Simulation summary

CSi5 (P3m1) was studied in MACE-MPA-0 (machine-learned potential), where its average volume per atom equals 17 Å3/atom. Within MS2, AgHf2 (Cmmm) (remark: doubtful: it includes the strain energy of another functional's geometry) is found to have an energy relative to the ordered I4/mmm structure of 230.2 meV per atom. Within GFN1-xTB (tight binding), 2H-SSeW (remark: doubtful: it relaxed to a cell whose proportions differ from the given one's by over 8%) is found to have a calculated energy band gap of 1.5 eV. Experimentally, SSeW (P3m1) has an optical gap of 1.89 eV (film, 1 layer, 4 K, reflectance contrast and photoluminescence). Ni4AgCuSn2 (R-3m) was studied in DFT (PBEsol), where its mean density of states in a window of roughly ±0.2 eV centred on E_F equals 0.522 states/eV per atom. Within r2SCAN meta-GGA, chalcopyrite silver aluminium selenide (I-42d) is found to have an average volume per atom of 25 Å3/atom. In experiments on it, the volume is 23.83 Å³/atom (diffraction). Au2Bi2Pb (Cmcm) (same cell size and shape as Au2PbSb2) was studied in DFT (PBE), where its mean nearest-neighbour (NN) spacing equals 2.756 angstrom and its mean Bi-site bond distance (CN = 4) equals 3.002 angstrom. Within MACE-MPA-0 (machine-learned potential), CoSb2 (Pnnm) is found to have a formation energy from the elements of -0.2 eV per atom. In experiments on CoSb2 (P21/c), the formation enthalpy is -54 kJ/mol (298 K). PZO (P4mm) was studied in PW91, where its calculated direct band gap equals 2.647 eV. SiO2 (R32) was studied in DFT-LDA, where its C33 equals 226.1 GPa, its C44 equals 39.52 GPa, its Hill-averaged Poisson ratio equals 0.334, its longitudinal sound speed in the polycrystalline material equals 6.435 km s⁻¹, its polycrystalline transverse sound velocity equals 3.215 km s⁻¹ and its Debye temperature derived from elastic moduli equals 430.4 K. Experimentally, SiO2 (amorphous) has a longitudinal speed of sound of 5.96 km/s (typical value for silica optical fibre), a transverse speed of sound of 3764 m/s, or 3.764 km/s (293 K, fused silica) and a Debye temperature of 498.5 K (298 K, from elastic constants, ultrasonic pulse). Experimentally, SiO2 (amorphous, vitreous) has a Poisson's ratio of 0.17 (298 K). CaCuOS (Pmmm) was studied in LAK (remark: doubtful), where its mean density of states in a window of roughly ±0.2 eV centred on E_F equals 0.198 states/eV per atom. C2SiTa (P3m1) was studied in DFT (PBEsol), where its crystallographic density D_x equals 7.949 g/cc, its mean nearest-neighbour (NN) spacing equals 1.960 angstrom, its unit cell dimension a equals 3.214 angstrom, its c-axis lattice parameter equals 10.88 angstrom and its mean Ta-site bond distance (CN = 4) equals 2.062 angstrom. Within r2SCAN meta-GGA, AgF6SrV (P-31c) is found to have a maximum local spin moment of 1.850 μB. CdMg2Te6W (Fm-3m) was studied in DFT (PBE), where its mean density of states in a window of roughly ±0.2 eV centred on E_F equals 0.990 states/eV per atom. Within GFN1-xTB (tight binding), ordered In0.25Ga0.25Al0.5P (P3m1) ((0001) plane strained biaxially by +3%, remaining dimensions unchanged) is found to have a ΔE vs. the undeformed cell of 19.52 meV per atom and an avg. in-plane stress (+ = tension) of 4.253 GPa. Within r2SCAN+D3(BJ)-ATM, HfO8Sn3 (C222) (remark: doubtful: it includes the strain energy of another functional's geometry) is found to have a formation energy from the elements of -2.3 eV per atom. MnNi2O3 (Immm) was studied in PBE+U, where its magnetization M equals 0.0 Bohr magnetons per atom.